Calculated properties

SiTa [P63/mmc, hexagonal], 3 GPa
functional: LDA
remark: without LO-TO splitting
highest zone-center phonon: 482 cm⁻¹

GeO4Si [Pmn21, orthorhombic], +3% shear deformation between [001] and [100]
functional: CHGNet 0.3.0 (machine-learned potential)
remark: without LO-TO splitting
highest zone-center phonon: 849 cm⁻¹

AlInSe2 [Cm, monoclinic], uniaxial [100] strain of +2%
functional: PBE+D3(BJ)
lattice constant a: 11.59 Å
lattice constant b: 3.934 Å
lattice constant c: 13.27 Å
density: 5.281 g/cm³
mean distance to the nearest neighbour: 2.581 Å
shortest distance from In to its first shell of neighbours: 2.680 Å

GeO8Sn2Zn2 [C2/m, monoclinic]
functional: PBE0@PBE
calculated smallest direct gap: 3.875 eV

ZrPtS2Se2, sheet
functional: WC
remark: doubtful
ionization energy: 5.49 eV

Mn2GaAl2Ge [P4mm], -0.8% biaxial strain in the (001) plane
functional: PBE
magnetic moment: 0.64 μB per atom

O5Ta2 [Cmmm, orthorhombic], +1% (001) biaxial strain
functional: rev-vdW-DF2
volume: 14.0 Å³ per atom
experiment: unstrained O5Ta2 (Pmmm): volume 12.73 Å³/atom (diffraction)

O3SnSr [Imma, orthorhombic]
functional: PBE
volume: 13.7 Å³ per atom
experiment: O3SnSr (Pnma): volume 13.07 Å³/atom (diffraction)

Al4As3P [Pmm2, orthorhombic], -1.6% (001) biaxial strain
functional: PBEsol+D3(BJ)
energy relative to the unstrained cell: 4.007 meV/atom
mean in-plane stress, positive in tension: -1.883 GPa

Nb4FeC3 [P63/mmc]
functional: PBE
magnetic moment: 0.23 μB per atom

rock salt BHf
functional: vdW-DF-cx
density of states within about 0.2 eV of the Fermi level: 0.540 states/eV per atom
mean Fermi velocity: 6.896 10⁵ m/s

BiFe2O6Sc [R3, rhombohedral]
functional: RPBE
volume: 12.3 Å³ per atom

Fe2KO4Sc [P4/mmm, tetragonal]
functional: PBE
density: 4.192 g/cm³
mean distance to the nearest neighbour: 2.092 Å
lattice constant a: 3.826 Å
lattice constant c: 7.027 Å
mean distance from the K site to its 8 nearest neighbours: 2.886 Å

Ca2ZrTiO6 [P4mm]
functional: SCAN
remark: doubtful: it includes the strain energy of another functional's geometry
formation energy: -3.50 eV per atom

Si4Ti3V [Pmmm, orthorhombic], uniaxial [100] strain of +2.4%
functional: PBEsol
longest distance from Si to its first shell of neighbours: 2.811 Å
mean transverse strain: -0.907 %

AlRu [P213, cubic]
functional: PET-OMat-S (machine-learned potential)
volume: 14.1 Å³ per atom
experiment: AlRu (Pm-3m): volume 13.39 Å³/atom (diffraction)

As2GaIn [P3m1, trigonal]
functional: PBEsol
volume: 25.5 Å³ per atom

Li6CoO4 [P42/nmc]
functional: PBE
volume: 9.1 Å³ per atom

Pt2TiCu9 [P4/mmm]
functional: PBEsol
volume: 12.5 Å³ per atom

GeSe8V3, free-standing 2D crystal
functional: revPBE
largest spin moment on one atom: 0.892 μB

WGeSi [Cm], -0.8% uniaxial strain along [001]
functional: r²SCAN
density of states within about 0.4 eV of the Fermi level: 0.149 states/eV per atom

MoS4W, free-standing 2D crystal
functional: PET-OMAD-S (machine-learned potential)
lowest optical phonon at the zone centre (negative if imaginary): 141.8 cm⁻¹

α-cristobalite GeO2 [P41212, tetragonal]
functional: PET-OMat-S+D3(BJ) (machine-learned potential)
volume: 14.6 Å³ per atom
experiment: GeO2 (P42/mnm): volume 9.23 Å³/atom (diffraction)

HfN3TiZr [P3m1, trigonal], +2.4% (0001) biaxial strain
functional: PBEsol
volume: 11.1 Å³ per atom

Mo4S5Se3 [Cm, monoclinic], -1.2% (100) biaxial strain
functional: PET-OMat-S+D3(BJ) (machine-learned potential)
energy relative to the unstrained cell: 3.997 meV/atom
mean in-plane stress, positive in tension: -2.962 GPa

B4GaTa [Pmmm, orthorhombic]
functional: r2SCAN+SOC
remark: doubtful: it includes the strain energy of another functional's geometry
formation energy: 0.01 eV per atom

CoNi2Si4Zr [Pm, monoclinic]
functional: SevenNet-l3i5 (machine-learned potential)
remark: doubtful: it relaxed to a cell whose proportions differ from the given one's by over 8%
bulk modulus: 155 GPa

Cd4SSeTe2 [Pm, monoclinic]
functional: rev-vdW-DF2
density of states within about 0.2 eV of the Fermi level: 0.241 states/eV per atom

AlGaP2 [P3m1, trigonal]
functional: PBEsol
formation energy: -0.48 eV per atom

Mg2S3SeZn2 [P3m1, trigonal], lattice fixed to that of Cd2Zn2S3Se
functional: SevenNet-l3i5 (machine-learned potential)
elastic constant C44: 17.81 GPa
Poisson's ratio (Hill average): 0.292
longitudinal speed of sound in a polycrystal: 4.841 km/s
transverse speed of sound in a polycrystal: 2.622 km/s
elastic Debye temperature: 302.0 K

SnSSe [R3m]
functional: PET-OMat-S (machine-learned potential)
volume: 26.1 Å³ per atom

Al3In2P3Sb2 [Cm, monoclinic]
functional: PBEsol
formation energy: -0.23 eV per atom